First-principles data

LiNi$_{3}$H$_{4}$ (Pm$\bar{3}$m, cubic); PBE; mean density of states in a window of roughly ±0.4 eV centred on E$_{F}$: 0.346 states/eV per atom; G$_{H}$: 69.55 GPa; modulus of elasticity (Hill average): 181.3 GPa; highest Γ-point phonon frequency of the simulation cell: 1186 cm⁻¹; mixing energy relative to NiH and LiH in the Fm$\bar{3}$m structure: -18.60 meV per atom; ν$_{H}$: 0.303
HfTaC$_{2}$ (P4/nmm, tetragonal), 2 + 2 superlattice; PBEsol; mean density of states in a window of roughly ±0.4 eV centred on E$_{F}$: 0.265 states/eV per atom; G$_{H}$: 217.0 GPa; modulus of elasticity (Hill average): 522.7 GPa; ν$_{H}$: 0.205; longitudinal sound velocity v$_{l}$ (polycrystalline): 6.504 km/s; speed of sound (shear waves, polycrystal): 3.964 km/s [lab value: HfTaC2 (alloy, Fm-3m): Young's modulus 523.8 GPa]
bcc gold; PBE (remark: doubtful); mean density of states in a window of roughly ±0.4 eV centred on E$_{F}$: 0.274 states/eV per atom
Hf3Ti (Pm-3m); RPBE; mean density of states in a window of roughly ±0.4 eV centred on E$_{F}$: 1.594 states/eV per atom
pyrite-type rhodium diselenide (Pa$\bar{3}$, cubic), on the lattice of OsSe2; PBE; mean density of states in a window of roughly ±0.4 eV centred on E$_{F}$: 0.659 states/eV per atom
Mo (molybdenum); r2SCAN; mean density of states in a window of roughly ±0.4 eV centred on E$_{F}$: 0.580 states/eV per atom
L12 scandium trialuminide; PBE; mean density of states in a window of roughly ±0.4 eV centred on E$_{F}$: 0.339 states/eV per atom
LaPb$_{3}$ (Pm$\bar{3}$m, cubic); WC; mean density of states in a window of roughly ±0.4 eV centred on E$_{F}$: 0.606 states/eV per atom